Crystal & Symmetry & Case & Theory & Theoretical bandgap energy [eV] & measured \\
\hline
ordered Mg$_{0.5}$Hg$_{0.5}$Te & Pmn2$_1$ & (1 0 0)-oriented surface, 9.2 Å thick film & HSE06 & 2.1 & - \\
NbCoNiAl & F$\bar{4}$3m & (1 1 0)-oriented surface, 10.4 Å thick film & PBEsol & 0.0 & - \\
Nb$_6$WMo$_5$ & Immm & (0 0 1)-oriented surface, 20.3 Å thick film & LDA & 0.0 & - \\
BiSb$_3$Te$_6$ & Pm & freestanding sheet, 2L & GLLB-SC & 0.9 & bulk BiSb3Te6 (alloy, R-3m): band gap = 0.17 eV (FTIR absorption edge) \\
KHSe3 & P-1 & (100) surface, 6.3 Å film & HSE06 & 2.0 & - \\
BiSbTe$_3$ & P2$_1$/m & freestanding sheet, 2L & HSE06@PBE & 0.9 & - \\
Cs$_2$PtHgBr$_6$ & I4/mmm & (1 0 0)-oriented surface, 11.7 Å thick film & PBEsol & 0.9 & - \\
ScCo$_2$Mg & Cmcm & - & HSE06 & 0.0 & - \\